Simulation summary

formula; symmetry; case; method; remark; result; experiment
L12 CrPt3; Pm-3m; +2.25% biaxial strain in the (110) plane; r2SCAN; -; "density 17.40 g/cm³; mean distance to the closest neighbouring atom 2.709 angstrom; shortest Pt nearest-neighbour distance 2.709 angstrom; largest Pt–ligand distance in the first coordination shell 2.817 angstrom; strain component in the direction normal to (110) -1.666 %"; -
Ge2ZrTiO8; Cmm2, orthorhombic; -; LDA; -; calculated minimum vertical band gap 1.644 eV; -
AlBAs2; P-4m2, tetragonal; +1.5% (001) biaxial strain; PBEsol; -; "E_strained − E_unstrained 4.208 meV atom⁻¹; average of the two in-plane principal stresses (tension taken as positive) 2.459 GPa"; -
Sc3K3Te5Se; Cm, monoclinic; -; PBEsol; -; "polycrystalline longitudinal elastic wave velocity vl 3.724 km/s; speed of sound (shear waves, polycrystal) 2.159 km/s; elastic Debye temperature θD 228.8 K"; -
LiCaN; P42/mmc; -; PET-MAD-S 1.6 (machine-learned potential); -; frequency of the lowest Γ-point optical mode (negative values denote imaginary frequencies) 177.6 cm-1; -
HfZnS3; R-3c, rhombohedral; -; PBEsol+U; -; effective mass of electrons 0.39 mₑ; -
ZnAgAu2Sc2Mg2; P-4m2, tetragonal; -; r2SCAN; -; volume 18.2 Å³/atom; -
RuN2; Pnnm; at 6 GPa; HSE06; -; volume 8.6 Å³/atom; -
Lu4Ba3O9; R32, rhombohedral; -2% (0001) biaxial strain; r2SCAN; -; average of the two in-plane principal stresses (tension taken as positive) -5.617 GPa; -
Zr2PdSb3; P-4m2; +3% biaxial strain in the (001) plane, other dimensions held; r2SCAN; -; "mean distance to the closest neighbouring atom 2.986 angstrom; shortest Zr nearest-neighbour distance 3.039 angstrom; largest Zr–ligand distance in the first coordination shell 3.149 angstrom"; -
Ta2AgPt5; P4/mmm; -; BEEF-vdW; -; calculated VBM–CBM gap 0.00 eV; -
AuAlS2; C2; -; PBE0; -; calculated minimum vertical band gap 3.638 eV; -
titanium trialuminide; Fmmm, orthorhombic; -; r2SCAN; -; DOS within ~0.4 eV of EF 0.429 states/eV per atom; -
Li2KCsCl4; Cmmm, orthorhombic; -; HSE06; doubtful: the cell and its end members may not have kept one structure; enthalpy of mixing ΔH_mix from the Cmmm end members CsK3Cl4 and CsLi3Cl4 113.7 meV atom⁻¹; -
ordered LaI0.5Br2.5; Cm, monoclinic; -; HSE06+D3(BJ); -; E_form -2.41 eV per atom; -
baddeleyite-type NbNO; P21/c, monoclinic; -; mBJ; -; calculated VBM–CBM gap 2.35 eV; NbNO (P21/c): optical gap = 2.1 eV (at an unstated temperature, on a film)
SiSn; R-3m; +1% uniaxial strain along [0001]; OFR2; -; calculated VBM–CBM gap 0.00 eV; -
ordered Ge0.6Si0.4; R-3m, rhombohedral; +4.5% (0001) biaxial strain; LDA; -; "E_strained − E_unstrained 48.02 meV atom⁻¹; average of the two in-plane principal stresses (tension taken as positive) 7.481 GPa"; -
TaMg2N3; C2/m, monoclinic; -; TASK; -; mh* (harmonic average over directions) 0.544 mₑ; -
GaAgSiSe4; I-4, tetragonal; at the lattice parameters of AgInSiSe4; PBEsol; -; static relative permittivity 11.0; -
Mn2HgCdTe4; P3m1, trigonal; -; PET-OMat-S (machine-learned potential); not the ground state; "Hill shear modulus 11.78 GPa; E_VRH 31.76 GPa; elastic stiffness c11 52.17 GPa; elastic stiffness c12 30.17 GPa; elastic stiffness c13 23.51 GPa; elastic stiffness c33 55.37 GPa"; -
eta-AuSn4; Ccce; +1.6% uniaxial strain along [001], other dimensions held; PBEsol; -; "DOS within ~0.2 eV of EF 0.456 states/eV per atom; E_strained − E_unstrained 1.768 meV atom⁻¹; uniaxial stress (+ tensile, − compressive) 1.439 GPa"; -
HfSnS3Se; Pm; on the lattice of TiSnS3Se; rev-vdW-DF2; -; DOS within ~0.2 eV of EF 0.157 states/eV per atom; -
Zn3CdS3Te; Cm, monoclinic; +3% axial strain along [100] at fixed cross-section; PBEsol; without LO-TO splitting; top zone-centre optical mode 287 cm-1; -